First-principles data

| formula | space group | system | theory | atomic volume [Å^3/atom] | experimental value |
|---|---|---|---|---|---|
| wurtzite indium nitride | - | - | PET-OMAD-S (machine-learned potential) | 15.5 | volume = 15.39 Å³/atom (diffraction) |
| PtHgIn | P3m1 | -3.6% biaxial strain in the (0001) plane | CHGNet 0.3.0 (machine-learned potential) | 22.5 | - |